Calculations on neodymium stannate (Nd₂Sn₂O₇) (space group Fd3̄m, no. 227) with HSE06 hybrid DFT yield a computed largest eigenvalue gap in the neighborhood of the Fermi level of 4.584 eV, a computed electronic gap between occupied and empty levels of 4.584 eV and a max. atomic spin moment ms of 2.885 Bohr magnetons. When it is measured, the band gap is 3.5 eV (pyrochlore) and the ordered moment is 1.71 μB (for Nd, on a powder).

With GGA-PBEsol, we obtain for orthorhombic silicon diselenide a computed largest eigenvalue gap in the neighborhood of the Fermi level of 1.530 eV and a computed electronic gap between occupied and empty levels of 1.530 eV. In the lab, SiSe2 (phase not stated) shows a band gap of 2.4 eV.

With r2SCAN meta-GGA, we obtain for Cl substituting for S in Cu2ZnSiS2Se2 (space group C2) (6.25% Cl) (remark: doubtful: the cells may differ in a second way, such as a distortion that only some of them made, so their differences needn't come from the stated change) a computed largest eigenvalue gap in the neighborhood of the Fermi level of 1.145 eV.

With HSE06 hybrid DFT, we obtain for the manganese zinc tungsten oxide MnZn₂WO₆ (space group R3, no. 146) (remark: not the ground state) a computed largest eigenvalue gap in the neighborhood of the Fermi level of 2.604 eV, a computed electronic gap between occupied and empty levels of 2.604 eV and a max. atomic spin moment ms of 4.336 Bohr magnetons.

Calculations on a neutral missing sulfur atom (next to 3 Mo) in WMo₃S₂Te₆ (space group Cm, no. 8) (24-atom cell) with HSE06 hybrid DFT yield a computed largest eigenvalue gap in the neighborhood of the Fermi level of 0.282 eV and a computed electronic gap between occupied and empty levels of 0.282 eV.

Calculations on AgBi₂O₃F (space group P2₁/m, no. 11) with mBJ yield a computed largest eigenvalue gap in the neighborhood of the Fermi level of 2.039 eV and a computed electronic gap between occupied and empty levels of 2.039 eV.

With optB88-vdW, we obtain for a neutral O vacancy (site 2 of 8) in Mg2Cd3Zn3O8 (space group Pm) (32-atom cell) a computed largest eigenvalue gap in the neighborhood of the Fermi level of 0.499 eV and a computed electronic gap between occupied and empty levels of 0.499 eV.

Calculations on a neutral missing arsenic atom (site 1 of 2) in Ga₂PAs (space group Pmc2₁, no. 26) (32-atom cell) with HSE06 hybrid DFT yield a computed largest eigenvalue gap in the neighborhood of the Fermi level of 0.496 eV. Experiment gives undoped Ga2PAs (alloy, F-43m) a band gap of 2.0 eV (300 K).

Calculations on Ba substituting for La in LaPbO2Cl (space group P21/m) (1 in 6) with HSE12 yield a computed largest eigenvalue gap in the neighborhood of the Fermi level of 3.493 eV, a computed electronic gap between occupied and empty levels of 1.098 eV, a total spin magnetic moment of the cell of 1 Bohr magnetons and a max. atomic spin moment ms of 0.277 Bohr magnetons.

Calculations on a neutral missing strontium atom in barium strontium zinc fluoride BaSr₂ZnF₈ (space group P2/m, no. 10) (36-atom cell) with AM05 yield a computed largest eigenvalue gap in the neighborhood of the Fermi level of 5.818 eV and a computed electronic gap between occupied and empty levels of 0.000 eV.

With DD-r2SCANH, we obtain for palladium incorporated on the zinc sublattice in ilmenite-type zinc metatitanate (space group R3̄, no. 148) (1 in 8) a computed largest eigenvalue gap in the neighborhood of the Fermi level of 3.607 eV, a computed electronic gap between occupied and empty levels of 3.607 eV, a total spin magnetic moment of the cell of 2 Bohr magnetons and a max. atomic spin moment ms of 1.423 Bohr magnetons. When undoped ZnTiO3 (R-3) is measured, the band gap is 3.06 eV.

With HSE06 hybrid DFT, we obtain for zirconium incorporated on the tungsten sublattice in tungsten(VI) oxide (WO₃) (space group P4̄2₁m, no. 113) (1 in 8) (remark: doubtful: the run may have ended in a false, metastable or unconverged electronic or spin state) a computed largest eigenvalue gap in the neighborhood of the Fermi level of 2.790 eV and a computed electronic gap between occupied and empty levels of 0.000 eV. Measurements on WO3 (P21/c) find a band gap of 2.8 eV (n-type).

Calculations on MgZn6O7 (space group Imm2) with optB88-vdW yield a computed largest eigenvalue gap in the neighborhood of the Fermi level of 1.167 eV and a computed electronic gap between occupied and empty levels of 1.167 eV.

Calculations on a neutral missing arsenic atom (site 2 of 2) in GaAl₄P₂As₃ (space group I4̄m2, no. 119) (50-atom cell) with M06-SX yield a computed largest eigenvalue gap in the neighborhood of the Fermi level of 0.856 eV, a computed electronic gap between occupied and empty levels of 0.507 eV, a total spin magnetic moment of the cell of 1 Bohr magnetons and a max. atomic spin moment ms of 0.054 Bohr magnetons.

With HSE06 hybrid DFT, we obtain for Cu substituting for Mg in MgHg3S4 (space group P-43m) (1 in 4) a computed largest eigenvalue gap in the neighborhood of the Fermi level of 1.004 eV and a computed electronic gap between occupied and empty levels of 0.000 eV.

Calculations on Cs2ZnP2Se6 (space group P-1) with DD-RSH-CAM yield a computed largest eigenvalue gap in the neighborhood of the Fermi level of 3.565 eV and a computed electronic gap between occupied and empty levels of 3.565 eV.

With GGA-PBEsol, we obtain for a neutral fluorine interstitial in Si₉C (space group I4̄, no. 82) (30-atom cell) a computed largest eigenvalue gap in the neighborhood of the Fermi level of 0.701 eV and a computed electronic gap between occupied and empty levels of 0.000 eV.

Calculations on cadmium cyanamide (CdCN₂) (space group R3̄m, no. 166) with HSE06 hybrid DFT yield a computed largest eigenvalue gap in the neighborhood of the Fermi level of 3.625 eV and a computed electronic gap between occupied and empty levels of 3.625 eV.

With r2SCAN+D3(BJ), we obtain for arsenic incorporated on the selenium sublattice (site 3 of 3) in WMoSSe₃ (space group P2/m, no. 10) (1 in 12) a computed largest eigenvalue gap in the neighborhood of the Fermi level of 0.711 eV and a computed electronic gap between occupied and empty levels of 0.000 eV.

Calculations on niobium incorporated on the zinc sublattice in wurtzite zinc telluride (1 in 18) with r2SCAN meta-GGA yield a computed largest eigenvalue gap in the neighborhood of the Fermi level of 0.792 eV and a computed electronic gap between occupied and empty levels of 0.000 eV. When ZnTe (P63mc) is measured, the band gap is 2.3 eV (nanostructure, micro-photoluminescence of single nanowires at room temperature).

Calculations on a neutral Ga-on-Al antisite (site 2 of 2) in Ga3AlAs4 (space group R3m) (48-atom cell) with r2SCAN0 yield a computed largest eigenvalue gap in the neighborhood of the Fermi level of 2.378 eV and a computed electronic gap between occupied and empty levels of 2.378 eV. In experiments on Ga0.75Al0.25As (alloy, F-43m), the band gap is 1.81 eV (film, 300 K, direct, reflectivity).

Calculations on zinc incorporated on the cadmium sublattice in cesium magnesium cadmium arsenide CsMg₂Cd₂As₃ (space group Pmmm, no. 47) (1 in 8) with r2SCAN meta-GGA yield a computed largest eigenvalue gap in the neighborhood of the Fermi level of 1.098 eV and a computed electronic gap between occupied and empty levels of 1.098 eV.

Calculations on a neutral missing lead atom in Cs-Mg-Pb compound Cs₂MgPb (space group Cmcm, no. 63) (32-atom cell) with r2SCANh (remark: doubtful: a hybrid seldom loses a moment, so this one has probably kept a false state from its start) yield a computed largest eigenvalue gap in the neighborhood of the Fermi level of 0.357 eV, a computed electronic gap between occupied and empty levels of 0.357 eV, a total spin magnetic moment of the cell of 0.000 Bohr magnetons and a max. atomic spin moment ms of 0.000 Bohr magnetons.

Calculations on germanium incorporated on the tellurium sublattice in cinnabar-type mercury telluride (8.33% Ge) with rSCAN yield a computed largest eigenvalue gap in the neighborhood of the Fermi level of 0.377 eV and a computed electronic gap between occupied and empty levels of 0.297 eV. In experiments on undoped HgTe (F-43m), the band gap is 0.0 eV (300 K).